DFT results

formula & symmetry & method & result & experimental value \\
\hline
CuLaAsO & P4/nmm & Boltzmann equation in r²SCAN & wave-like tunneling fraction of the lattice thermal conductivity at 300 K from the Boltzmann transport equation with r2SCAN 2.83 %; average frequency-normalised phonon broadening at 300 K at the r2SCAN level 2.9 % & - \\
BeSnP2 & I-42d & Boltzmann equation in r²SCAN & wave-like tunneling fraction of the lattice thermal conductivity at 300 K from the Boltzmann transport equation with r2SCAN 0.39 %; κ$_L$,max/κ$_L$,min at 300 K (r2SCAN, BTE) 1.12; r2SCAN BTE phonon thermal conductivity κ$_{ph}$ in the direction of poorest heat conduction at 300 K 33.06 W/mK; r2SCAN Boltzmann-equation mean phonon linewidth relative to frequency at 300 K 0.28 %; direction-averaged lattice contribution to the thermal conductivity at 300 K from Boltzmann transport theory at the r2SCAN level 35.65 W/mK & - \\
SnGeSe2 & Pmc21 & Boltzmann equation in r²SCAN+rVV10 & wave-like tunneling fraction of the lattice thermal conductivity at 300 K from the Boltzmann transport equation with r2SCAN 3.86 %; κ$_L$,max/κ$_L$,min at 300 K (r2SCAN, BTE) 3.27; r2SCAN BTE phonon thermal conductivity κ$_{ph}$ in the direction of poorest heat conduction at 300 K 1.04 W/mK; r2SCAN Boltzmann-equation mean phonon linewidth relative to frequency at 300 K 1.83 %; direction-averaged lattice contribution to the thermal conductivity at 300 K from Boltzmann transport theory at the r2SCAN level 1.97 W/mK & - \\
alpha-AgGaO2 & R-3m & Boltzmann equation in r²SCAN & wave-like tunneling fraction of the lattice thermal conductivity at 300 K from the Boltzmann transport equation with r2SCAN 0.73 %; κ$_L$,max/κ$_L$,min at 300 K (r2SCAN, BTE) 1.41; r2SCAN BTE phonon thermal conductivity κ$_{ph}$ in the direction of poorest heat conduction at 300 K 20.51 W/mK; r2SCAN Boltzmann-equation mean phonon linewidth relative to frequency at 300 K 1.49 %; direction-averaged lattice contribution to the thermal conductivity at 300 K from Boltzmann transport theory at the r2SCAN level 23.34 W/mK; average lattice thermal conductivity at 300 K for a grain size of 50 nm (r2SCAN) 12.1 W/mK & - \\
UMg$_2$CaN$_4$ & I4/mmm & Boltzmann equation in r²SCAN & wave-like tunneling fraction of the lattice thermal conductivity at 300 K from the Boltzmann transport equation with r2SCAN 5.66 %; κ$_L$,max/κ$_L$,min at 300 K (r2SCAN, BTE) 1.22; r2SCAN BTE phonon thermal conductivity κ$_{ph}$ in the direction of poorest heat conduction at 300 K 6.96 W/mK; r2SCAN Boltzmann-equation mean phonon linewidth relative to frequency at 300 K 4.12 %; average κ$_L$ (r2SCAN, 300 K) 7.47 W/mK & - \\
Y$_4$BaSi$_5$O$_{17}$ & P2$_1$/m & Boltzmann equation in r²SCAN & wave-like tunneling fraction of the lattice thermal conductivity at 300 K from the Boltzmann transport equation with r2SCAN 30.67 %; r2SCAN Boltzmann-equation mean phonon linewidth relative to frequency at 300 K 2.98 % & - \\
Ga$_5$As$_3$Te$_3$ & Pmm2 & Boltzmann equation in r²SCAN+rVV10 & wave-like tunneling fraction of the lattice thermal conductivity at 300 K from the Boltzmann transport equation with r2SCAN 0.97 %; mode-averaged phonon linewidth normalized by frequency at 300 K in r2SCAN with van der Waals corrections 0.7 % & - \\
Ca3Ga2N4 & C2/c & Boltzmann equation in r²SCAN & wave-like tunneling fraction of the lattice thermal conductivity at 300 K from the Boltzmann transport equation with r2SCAN 11.40 %; κ$_L$,max/κ$_L$,min at 300 K (r2SCAN, BTE) 1.42; r2SCAN BTE phonon thermal conductivity κ$_{ph}$ in the direction of poorest heat conduction at 300 K 4.05 W/mK; r2SCAN Boltzmann-equation mean phonon linewidth relative to frequency at 300 K 2.33 %; average κ$_L$ (r2SCAN, 300 K) 4.73 W/mK & - \\
calcium orthogermanate (Ca$_2$GeO$_4$) & Pnma & Boltzmann equation in r²SCAN+rVV10 & wave-like tunneling fraction of the lattice thermal conductivity at 300 K from the Boltzmann transport equation with r2SCAN 4.94 %; κ$_L$,max/κ$_L$,min at 300 K (r2SCAN, BTE) 1.57; r2SCAN BTE phonon thermal conductivity κ$_{ph}$ in the direction of poorest heat conduction at 300 K 5.57 W/mK; r2SCAN Boltzmann-equation mean phonon linewidth relative to frequency at 300 K 1.48 %; average lattice thermal conductivity at 300 K (r2SCAN+rVV10) 7.7 W/mK & Ca2GeO4 (cunyite, Pnma): thermal conductivity 0.03 W/(cm K) (298 K, Cr4+-doped laser crystal) \\
TiHf$_2$O$_6$ & P4$_2$/mnm & Boltzmann equation in r²SCAN & wave-like tunneling fraction of the lattice thermal conductivity at 300 K from the Boltzmann transport equation with r2SCAN 7.65 %; κ$_L$,max/κ$_L$,min at 300 K (r2SCAN, BTE) 1.18; r2SCAN BTE phonon thermal conductivity κ$_{ph}$ in the direction of poorest heat conduction at 300 K 7.02 W/mK; r2SCAN Boltzmann-equation mean phonon linewidth relative to frequency at 300 K 3.17 %; average κ$_L$ (r2SCAN, 300 K) 7.43 W/mK & - \\
Hg$_2$MgS$_3$ & Imm2 & Boltzmann equation in r²SCAN+rVV10 & wave-like tunneling fraction of the lattice thermal conductivity at 300 K from the Boltzmann transport equation with r2SCAN 14.85 %; κ$_L$,max/κ$_L$,min at 300 K (r2SCAN, BTE) 3.39; r2SCAN BTE phonon thermal conductivity κ$_{ph}$ in the direction of poorest heat conduction at 300 K 0.48 W/mK; r2SCAN Boltzmann-equation mean phonon linewidth relative to frequency at 300 K 6.85 %; direction-averaged lattice contribution to the thermal conductivity at 300 K from Boltzmann transport theory at the r2SCAN level 0.92 W/mK & - \\
Cd$_2$HgSe$_2$S & Cmc2$_1$ & Boltzmann equation in r²SCAN+rVV10 & wave-like tunneling fraction of the lattice thermal conductivity at 300 K from the Boltzmann transport equation with r2SCAN 11.00 %; κ$_L$,max/κ$_L$,min at 300 K (r2SCAN, BTE) 1.28; r2SCAN BTE phonon thermal conductivity κ$_{ph}$ in the direction of poorest heat conduction at 300 K 0.83 W/mK; r2SCAN Boltzmann-equation mean phonon linewidth relative to frequency at 300 K 3.70 %; direction-averaged lattice contribution to the thermal conductivity at 300 K from Boltzmann transport theory at the r2SCAN level 0.95 W/mK & - \\
sulvanite VCu$_3$S$_4$ & P$\bar{4}$3m & Boltzmann equation in r²SCAN & wave-like tunneling fraction of the lattice thermal conductivity at 300 K from the Boltzmann transport equation with r2SCAN 1.21 %; κ$_L$,max/κ$_L$,min at 300 K (r2SCAN, BTE) 1.00; r2SCAN BTE phonon thermal conductivity κ$_{ph}$ in the direction of poorest heat conduction at 300 K 8.70 W/mK; r2SCAN Boltzmann-equation mean phonon linewidth relative to frequency at 300 K 1.71 %; average κ$_L$ (r2SCAN, 300 K) 8.7 W/mK & - \\
CaBaGe & Pnma & Boltzmann equation in r²SCAN & wave-like tunneling fraction of the lattice thermal conductivity at 300 K from the Boltzmann transport equation with r2SCAN 7.51 %; κ$_L$,max/κ$_L$,min at 300 K (r2SCAN, BTE) 1.22; r2SCAN BTE phonon thermal conductivity κ$_{ph}$ in the direction of poorest heat conduction at 300 K 1.22 W/mK; r2SCAN Boltzmann-equation mean phonon linewidth relative to frequency at 300 K 2.28 %; direction-averaged lattice contribution to the thermal conductivity at 300 K from Boltzmann transport theory at the r2SCAN level 1.34 W/mK; average lattice thermal conductivity at 300 K for a grain size of 20 nm (r2SCAN) 0.646 W/mK & - \\
Ag$_2$B$_2$SeS$_3$ & C2 & Boltzmann equation in r²SCAN & wave-like tunneling fraction of the lattice thermal conductivity at 300 K from the Boltzmann transport equation with r2SCAN 13.68 %; κ$_L$,max/κ$_L$,min at 300 K (r2SCAN, BTE) 1.18; r2SCAN BTE phonon thermal conductivity κ$_{ph}$ in the direction of poorest heat conduction at 300 K 1.31 W/mK; r2SCAN Boltzmann-equation mean phonon linewidth relative to frequency at 300 K 3.47 %; average κ$_L$ (r2SCAN, 300 K) 1.46 W/mK & - \\
Ga$_2$Ag$_2$Te$_3$S & C2 & Boltzmann equation in r²SCAN+rVV10 & wave-like tunneling fraction of the lattice thermal conductivity at 300 K from the Boltzmann transport equation with r2SCAN 11.99 %; κ$_L$,max/κ$_L$,min at 300 K (r2SCAN, BTE) 1.37; r2SCAN BTE phonon thermal conductivity κ$_{ph}$ in the direction of poorest heat conduction at 300 K 0.62 W/mK; r2SCAN Boltzmann-equation mean phonon linewidth relative to frequency at 300 K 4.07 %; direction-averaged lattice contribution to the thermal conductivity at 300 K from Boltzmann transport theory at the r2SCAN level 0.76 W/mK & - \\
AlInCdSe$_4$ & I$\bar{4}$ & Boltzmann equation in r²SCAN+rVV10 & wave-like tunneling fraction of the lattice thermal conductivity at 300 K from the Boltzmann transport equation with r2SCAN 1.45 %; κ$_L$,max/κ$_L$,min at 300 K (r2SCAN, BTE) 1.25; r2SCAN BTE phonon thermal conductivity κ$_{ph}$ in the direction of poorest heat conduction at 300 K 3.83 W/mK; r2SCAN Boltzmann-equation mean phonon linewidth relative to frequency at 300 K 1.35 %; average lattice thermal conductivity at 300 K (r2SCAN+rVV10) 4.16 W/mK & - \\
GaInCu$_2$S$_4$ & I$\bar{4}$ & Boltzmann equation in r²SCAN & wave-like tunneling fraction of the lattice thermal conductivity at 300 K from the Boltzmann transport equation with r2SCAN 1.62 %; κ$_L$,max/κ$_L$,min at 300 K (r2SCAN, BTE) 1.02; r2SCAN BTE phonon thermal conductivity κ$_{ph}$ in the direction of poorest heat conduction at 300 K 7.99 W/mK; r2SCAN Boltzmann-equation mean phonon linewidth relative to frequency at 300 K 2.44 %; direction-averaged lattice contribution to the thermal conductivity at 300 K from Boltzmann transport theory at the r2SCAN level 8.09 W/mK & - \\
Zn2SeS & P-4m2 & Boltzmann equation in r²SCAN & wave-like tunneling fraction of the lattice thermal conductivity at 300 K from the Boltzmann transport equation with r2SCAN 0.40 %; κ$_L$,max/κ$_L$,min at 300 K (r2SCAN, BTE) 1.14; r2SCAN BTE phonon thermal conductivity κ$_{ph}$ in the direction of poorest heat conduction at 300 K 17.57 W/mK; r2SCAN Boltzmann-equation mean phonon linewidth relative to frequency at 300 K 1.35 %; average κ$_L$ (r2SCAN, 300 K) 19.2 W/mK & - \\
InZn$_3$CuS$_5$ & P1 & Boltzmann equation in r²SCAN & wave-like tunneling fraction of the lattice thermal conductivity at 300 K from the Boltzmann transport equation with r2SCAN 1.75 %; κ$_{ph}$ anisotropy (most conductive over least conductive direction) at T = 300 K in r2SCAN 1.16; r2SCAN phonon thermal conductivity κ$_{ph}$ in the direction of poorest heat conduction at 300 K 11.16 W/mK; average frequency-normalised phonon broadening at 300 K at the r2SCAN level 1.9 %; direction-averaged lattice contribution to the thermal conductivity at 300 K from Boltzmann transport theory at the r2SCAN level 11.93 W/mK & - \\
defect chalcopyrite CdIn2Te4 & I-4 & Boltzmann equation in r²SCAN+rVV10 & wave-like tunneling fraction of the lattice thermal conductivity at 300 K from the Boltzmann transport equation with r2SCAN 1.71 %; κ$_L$,max/κ$_L$,min at 300 K (r2SCAN, BTE) 1.10; r2SCAN BTE phonon thermal conductivity κ$_{ph}$ in the direction of poorest heat conduction at 300 K 2.57 W/mK; r2SCAN Boltzmann-equation mean phonon linewidth relative to frequency at 300 K 1.20 %; direction-averaged lattice contribution to the thermal conductivity at 300 K from Boltzmann transport theory at the r2SCAN level 2.66 W/mK; average lattice thermal conductivity at 300 K for a grain size of 20 nm (r2SCAN+rVV10) 0.900 W/mK & thermal conductivity 1.2 W/(m K) (300 K) \\
B6As & R-3m & Boltzmann equation in r²SCAN & wave-like tunneling fraction of the lattice thermal conductivity at 300 K from the Boltzmann transport equation with r2SCAN 0.14 %; κ$_{ph}$ anisotropy (most conductive over least conductive direction) at T = 300 K in r2SCAN 1.21; r2SCAN phonon thermal conductivity κ$_{ph}$ in the direction of poorest heat conduction at 300 K 121.77 W/mK; average frequency-normalised phonon broadening at 300 K at the r2SCAN level 0.2 %; direction-averaged lattice contribution to the thermal conductivity at 300 K from Boltzmann transport theory at the r2SCAN level 139.19 W/mK & thermal conductivity 1.2 W/(cm K) (single crystal, 298 K) \\
AlInCu$_2$Se$_4$ & I$\bar{4}$ & Boltzmann equation in r²SCAN & wave-like tunneling fraction of the lattice thermal conductivity at 300 K from the Boltzmann transport equation with r2SCAN 2.14 %; κ$_L$,max/κ$_L$,min at 300 K (r2SCAN, BTE) 1.04; r2SCAN BTE phonon thermal conductivity κ$_{ph}$ in the direction of poorest heat conduction at 300 K 5.07 W/mK; r2SCAN Boltzmann-equation mean phonon linewidth relative to frequency at 300 K 2.41 %; direction-averaged lattice contribution to the thermal conductivity at 300 K from Boltzmann transport theory at the r2SCAN level 5.14 W/mK & - \\
Zn2Sn2SbP3 & C2 & Boltzmann equation in r²SCAN+rVV10 & wave-like tunneling fraction of the lattice thermal conductivity at 300 K from the Boltzmann transport equation with r2SCAN 0.32 %; κ$_L$,max/κ$_L$,min at 300 K (r2SCAN, BTE) 1.15; r2SCAN BTE phonon thermal conductivity κ$_{ph}$ in the direction of poorest heat conduction at 300 K 17.46 W/mK; r2SCAN Boltzmann-equation mean phonon linewidth relative to frequency at 300 K 0.52 %; average lattice thermal conductivity at 300 K (r2SCAN+rVV10) 18.4 W/mK & - \\